Simulation summary

- HfZrSi2O8 (I-4m2): RPBE+U average volume per atom 11.3 A^3/atom
- intermetallic PtPb (P63/mmc): r2SCAN average volume per atom 22.4 A^3/atom [experimental value: volume = 21.49 Å³/atom (diffraction)]
- orthorhombic ZnGeN2: PBEsol average volume per atom 11.3 A^3/atom [experimental value: volume = 11.40 Å³/atom (diffraction)]
- ScSbS3 (C2/m): PBE+D3(BJ) average volume per atom 20.8 A^3/atom
- ordered Sn0.75Si0.25 (P-4m2): r2SCAN average volume per atom 31.1 A^3/atom
- Ag, at p = 5 GPa: EAM (force field) average volume per atom 16.4 A^3/atom [experimental value: Ag (Fm-3m) at ambient pressure: volume = 16.87 Å³/atom (diffraction)]
- rock-salt PbS: PBE average volume per atom 27.1 A^3/atom [experimental value: volume = 26.15 Å³/atom (diffraction)]
- beryllium bismuth iodide Be2BiI (P3m1): RPBE+D3 average volume per atom 27.0 A^3/atom
- strontium zirconium ruthenium oxide Sr2ZrRuO6 (I4/m), at p = 1.5 GPa: PBEsol average volume per atom 12.7 A^3/atom
- intermetallic InAl5 (C2/m), +3% [001] uniaxial strain: PBEsol average volume per atom 17.7 A^3/atom
- La2PtSiO6 (R-3): PBEsol average volume per atom 12.0 A^3/atom
- In4Al2N4AsP (Cm), +1% [010] uniaxial strain: PBEsol average volume per atom 17.2 A^3/atom
- Si2CGe (I-42d): PET-OMat-S (machine-learned potential) average volume per atom 15.1 A^3/atom
- rhombohedral AlF3: PET-OMat-S+D3(BJ) (machine-learned potential) average volume per atom 11.0 A^3/atom [experimental value: volume = 10.90 Å³/atom (diffraction)]
- MoRuN2 (P63/mmc): PBE average volume per atom 10.0 A^3/atom
- potassium platinum iron oxide K3PtFeO4 (Cmcm): PBE+U average volume per atom 18.6 A^3/atom